Calculated properties

Q: What does r²SCAN give for the defect chalcopyrite HgAl₂Te₄(101) surface?
A: The surface energy is 0.3 J/m².

When Na2C2O4 (P21/c) is measured, the volume is 11.71 Å³/atom (140 K, diffraction).
Task: estimate the r2SCAN+rVV10 result for Na₂C₂O₄ (No. 14).
Answer: volume 11 Å³ per atom

Q: What does DD-r2SCANH with spin-orbit coupling give for Zn₂AlO₂N (No. 36)?
A: The excess of the least direct gap over the band gap by DD-r2SCANH is 0.00 eV.

Q: What does G0W0 from r2SCAN give for InZr₄N₃ (No. 194) (start: r²SCAN)?
A: The lifetime of electrons at 2 eV by G0W0 is 7.8 fs, the inelastic mean free path of electrons at 2 eV by G0W0 is 3.5 nm, the lifetime of holes at 2 eV by G0W0 is 6.9 fs, the inelastic mean free path of holes at 2 eV by G0W0 is 2.7 nm and the inelastic mean free path of electrons at 5 eV by G0W0 is 0.5 nm.

Q: What does r²SCAN give for the NdHf₂N₃(101̄1) surface (No. 164)?
A: The surface energy is 1.8 J/m².

Task: estimate the Boltzmann equation in r2SCAN result for Sc₂InO (No. 194) (temperature: 300) (remark: without scattering by electrons; metallic, and in good metals electrons carry most of the heat; the lattice part leaves out scattering by electrons, so may be too high).
Answer: mean lattice thermal conductivity in r2SCAN at 300 K 10.0 W/(m K), lattice thermal conductivity in its worst direction at 300 K by the Boltzmann equation in r2SCAN 7.35 W/(m K) and ratio of the best direction's lattice thermal conductivity to the worst's at 300 K by the Boltzmann equation in r2SCAN 1.53

Task: estimate the r2SCAN+U result for Mg₂V₄O₉ (No. 9).
Answer: bulk modulus 195 GPa

Task: estimate the HSE result for Si₂(CN₂)N₂ (No. 41).
Answer: static dielectric constant 6

Task: estimate the r2SCAN+rVV10 result for TlSn₂Te₃ (No. 164).
Answer: bulk modulus 39 GPa

Q: What does r²SCAN give for chalcopyrite MgSiAs₂?
A: The calculated Kane energy of the transition across the least direct gap is 0.00 eV.

Q: What does r²SCAN give for Cu₂SiS₃ (No. 36) (temperature: 600, carriers: holes, doping: 19)?
A: The ratio of the best axis's peak power factor with holes at 600 K by AMSET to the worst axis's at that doping is 2.8, the peak figure of merit with holes at 600 K for an assumed lattice is 0.57, the holes' deformation potential is 1.8 eV and the electronic permittivity, as AMSET was given it is 7.9.

Task: estimate the r2SCAN+rVV10 result for Zr₂ZnAl₃ (No. 194) (remark: the magnetic order is undecided).
Answer: largest atomic moment 0.15 μB, magnetisation 0.05 T, size of the spin polarisation at Fermi level 11 % and lead of parallel spins over the best other order 0.0 meV per magnetic atom